{"formula": "orthorhombic ordered CaAl3.5Ga0.5", "sg": "C222", "xc": "DFT-HSE06", "remark": "doubtful: it includes the strain energy of another functional's geometry", "formation energy from the elements [eV/atom]": -0.22}
{"formula": "monoclinic Sc3BiS6", "sg": "P21/m", "xc": "SCAN", "remark": "doubtful: it includes the strain energy of another functional's geometry", "formation energy from the elements [eV/atom]": -1.70}
{"formula": "trigonal Zr2SnS6", "sg": "P-3m1", "xc": "r2SCAN+D3(BJ)", "cell length a [angstrom]": 3.667, "c-axis lattice parameter [angstrom]": 17.61}
{"formula": "orthorhombic nickel sulfate", "sg": "Cmcm", "measured": "ordered moment 2.1 μB (CrVO4 type, for Ni, neutron diffraction)", "xc": "M06-2X", "remark": "not the ground state", "theoretical largest gap near EF [eV]": 9.533, "theoretical energy gap between occupied and unoccupied states [eV]": 9.533, "maximum spin magnetic moment on a single atom [μB]": 1.816}
{"formula": "orthorhombic NiCu", "sg": "Pmma", "xc": "rMS-RPBEl", "N(E) within ~0.4 eV of EF [states/eV per atom]": 1.346}
{"formula": "orthorhombic CuInHfSe4", "sg": "Imma", "case": "Zn at the Cu position, 1/4 substitution", "xc": "DFT-HSE06", "theoretical largest gap near EF [eV]": 0.787, "theoretical energy gap between occupied and unoccupied states [eV]": 0.000}
{"formula": "monoclinic Sr4SbBr5", "sg": "C2/m", "case": "(010) face, 4.6 Å slab", "xc": "DFT-HSE06", "electron affinity χ [eV]": 2.40}
{"formula": "TaGe2", "sg": "P6222", "measured": "volume 15.79 Å³/atom (diffraction)", "xc": "DFT-PBEsol", "V/N [Å³ per atom]": 15.8}
{"formula": "cubic BaSrSnBiO6", "sg": "F-43m", "xc": "DFT-PBEsol", "V/N [Å³ per atom]": 15.0}
{"formula": "Sr2CaAu4Ga3", "sg": "P-4m2", "case": "neutral Sr vacancy, 30-atom cell", "xc": "DFT-r2SCAN", "N(E) within ~0.4 eV of EF [states/eV per atom]": 0.459}
{"formula": "monoclinic Ti5NbC3", "sg": "C2/m", "case": "Mg at the Ti position (site 2 of 4), 1/20 substitution", "xc": "DFT-HSE06", "N(E) within ~0.4 eV of EF [states/eV per atom]": 0.418}
{"formula": "tetragonal Pt12Ni3Cu", "sg": "P4/mmm", "case": "Ag at the Pt position (site 3 of 5), doped with 4.17% silver", "xc": "DFT-r2SCAN", "remark": "doubtful", "total magnetization of the cell [μB]": 8.123}
{"formula": "NbC", "sg": "P63/mmc", "case": "neutral C vacancy (site 1 of 2), 48-atom cell, Nb-rich", "xc": "PET-OMat-S (machine-learned potential)", "defect formation enthalpy ΔHf [eV]": -0.72}
{"formula": "tetragonal ScMnGe", "sg": "I4/mmm", "xc": "PET-OMat-S (machine-learned potential)", "compression modulus [GPa]": 94}
{"formula": "monoclinic vanadyl molybdate", "sg": "Cm", "case": "(010) face, 5.6 Å slab", "measured": "bulk VMoO5 (P4/n): optical gap 0.9 eV (direct allowed plot, lower of two edges, photoacoustic spectroscopy)", "xc": "DFT-HSE06", "theoretical band gap [eV]": 0.00}
{"formula": "Hf3Zr2Se10", "case": "neutral Hf-on-Zr antisite in a sheet, 30-atom cell", "xc": "DFT-PBEsol", "thickness d from the bottommost to the topmost atom [angstrom]": 3.158, "average outward relaxation of the first-neighbor shell around the defect [angstrom]": -0.017, "largest displacement magnitude among host-lattice atoms [angstrom]": 0.019}
{"formula": "trigonal Pt2PdTe6", "sg": "P-31m", "xc": "r2SCAN+D3(BJ)", "V/N [Å³ per atom]": 24.7}
{"formula": "tetragonal Cs2GeCl5I", "sg": "I4mm", "xc": "DFT-r2SCAN", "cell length a [angstrom]": 7.700, "c-axis lattice parameter [angstrom]": 10.07, "mass density [g/cm^3]": 3.573, "average distance from each atom to its closest neighbor [angstrom]": 2.676, "average distance from Cl to the nearest atom [angstrom]": 2.322}
{"formula": "tetragonal Ti4MoRu3", "sg": "P4/mmm", "case": "Nb at the Ti position (next to 8 Ru), 1/16 substitution", "xc": "MS-PBEl", "N(E) within ~0.4 eV of EF [states/eV per atom]": 0.533}
{"formula": "tetragonal MnPd14Au", "sg": "P4/mmm", "case": "Cu at the Pd position (site 3 of 5), 1/28 substitution", "xc": "DFT-PBEsol", "N(E) within ~0.4 eV of EF [states/eV per atom]": 1.372, "spin polarisation in the vicinity of the Fermi level [%]": 5.68, "maximum spin magnetic moment on a single atom [μB]": 3.978}
{"formula": "IrRh2CoAl4", "sg": "R-3m", "xc": "DFT-PBEsol", "compression modulus [GPa]": 215}
{"formula": "orthorhombic Sr3SeTe2", "sg": "Immm", "case": "(001) face, 6.9 Å slab", "xc": "DFT-HSE06", "theoretical minimum direct band gap [eV]": 1.732}
{"formula": "cubic NbCr4Ga", "sg": "F-43m", "case": "Si at the Ga position, 1/4 substitution", "xc": "HISS", "N(E) within ~0.4 eV of EF [states/eV per atom]": 0.339}
{"formula": "CdSnSeTe", "sg": "R3m", "case": "sheet, 3 layers", "xc": "r2SCAN+D3(BJ)", "energy of cleavage [J/m2]": 0.33}
{"formula": "KSrRhH6", "sg": "F-43m", "xc": "DFT-PBEsol", "remark": "without LO-TO splitting", "highest Γ-point phonon frequency [1/cm]": 1882}
{"formula": "monoclinic BaCuSbSe3", "sg": "P21/m", "case": "(010) face, 6.2 Å slab", "xc": "HISS", "electron affinity χ [eV]": 3.34}
{"formula": "trigonal Pd6Sb2P", "sg": "P31m", "case": "neutral antisite Sb on the Pd sublattice (12-fold site), 27 atoms per supercell, pure elements as reference", "xc": "OFR2", "remark": "doubtful: it includes the strain energy of another functional's geometry", "defect formation enthalpy ΔHf [eV]": 1.12}
{"formula": "tetragonal TiPd6Bi", "sg": "P4/mmm", "case": "neutral Pd vacancy (next to 2 Bi, 8 Pd and 2 Ti), 32 atoms per supercell, pure elements as reference", "xc": "DFT-r2SCAN", "defect formation enthalpy ΔHf [eV]": 1.43}
{"formula": "tetragonal ZrRhPdAl", "sg": "I-4m2", "xc": "DFT-PBEsol", "N(E) within ~0.2 eV of EF [states/eV per atom]": 0.386, "Fermi velocity averaged over the Fermi surface [10⁵ m/s]": 2.604}
{"formula": "trigonal La2Pt3PdSn2", "sg": "P3m1", "case": "(11-20) face, 11.5 Å slab", "xc": "DFT-PBEsol", "N(E) within ~0.2 eV of EF [states/eV per atom]": 0.657}
{"formula": "hexagonal Y3PtPd2In3", "sg": "P-62m", "xc": "DFT-r2SCAN", "N(E) within ~0.2 eV of EF [states/eV per atom]": 0.718}
{"formula": "monoclinic In3Ga2AlAs6", "sg": "C2", "xc": "DFT-r2SCAN", "formation energy from the elements [eV/atom]": -0.43}